Calculated properties

According to HSE06, BaPbSc4O8 (space group F-43m) has an energy of formation of -3.16 eV/atom. At the r2SCAN level, Al$_2$GeSe (space group #122) (-2.4% (001) biaxial strain, out-of-plane dimension fixed) shows a mean electron mass of 0.32 m_e. At the optB88-vdW level, BaLaN (space group #129) shows an energy of formation of -1.05 eV/atom. According to PBEsol, Sr$_3$MoO$_6$ (space group #14) (-1% equibiaxial strain in (100)) has a volume of 14.4 Å³/atom. At the r2SCAN level, TaCoAg (space group #63) (uniaxial strain ∥ [010]: -0.8%) shows a volume of 15.2 Å³/atom. According to PBEsol, CdZn$_3$O$_4$ (space group #166) (+2% (0001) biaxial strain, out-of-plane dimension fixed) (remark: doubtful: the gap is so narrow that the bands may be crossed or inverted) has a calculated band gap of 0.12 eV. In the lab, CdZn3O4 (alloy, P63mc) shows a band gap of 2.46 eV (film, near-band-edge luminescence). At the LC-ωPBE level, Cu$_2$MnHfS$_4$ (space group #121) (+2% equibiaxial strain in (010)) shows a calculated band gap of 7.52 eV. According to r2SCAN, Na2ThSb2 (space group P-3m1) (+1.5% shear strain between [1-100] and [11-20]) (remark: doubtful) has a mean electron mass of 0.64 m_e.